First-principles data

compound & space group & case & functional & average volume per atom [Å^3/atom] & measured \\
\hline
ordered Hg$_{0.5}$Cd$_{0.5}$S & P3m1 & - & r²SCAN & 25.7 & - \\
Cl4 Eu1 La3 O4 & P4mm & - & r²SCAN+D3 & 18.9 & - \\
sodium trifluorostannate (NaSnF$_{3}$) & P6$_{3}$mc & - & HSE06+D3 & 17.4 & - \\
Mg2 Pt2 Sn1 & P3m1 & - & PBE & 19.3 & - \\
Co4 Na3 S8 & P$\bar{3}$m1 & non-spin-polarized & r²SCAN & 16.9 & - \\
Gd3 Ni2 & C2/m & - & PBE & 23.2 & volume = 23.18 Å³/atom (293 K, diffraction) \\
Zn(OH)F & R3m & - & r²SCAN+rVV10 & 10.0 & Zn(OH)F (Pnma): volume = 9.38 Å³/atom (diffraction) \\
Ga1 Mg1 Si2 Y1 & P3m1 & - & r²SCAN & 21.1 & - \\
Ge1 Hf1 Ir1 & P31m & - & r²SCAN & 16.4 & - \\
europium hydride bromide (EuHBr) & P4/nmm & - & r²SCAN & 20.8 & - \\
copper germanium selenide (Cu$_{2}$GeSe$_{3}$) & P3 & - & PBE & 22.7 & Cu2GeSe3 (Cc): volume = 21.48 Å³/atom (293 K, diffraction) \\
F6 Ge1 K1 Li1 & R3 & - & HSEsol & 14.6 & - \\
TlTaBr6 & F-43m & - & r²SCAN+rVV10 & 34.1 & - \\
RbCaCl3 & Cmcm & - & r²SCAN & 29.2 & - \\
K1 O2 Tl1 & I4/mcm & - & r²SCAN+rVV10 & 16.6 & - \\
Gd1 H1 Ru1 Si1 & P4/nmm & - & r²SCAN & 15.2 & - \\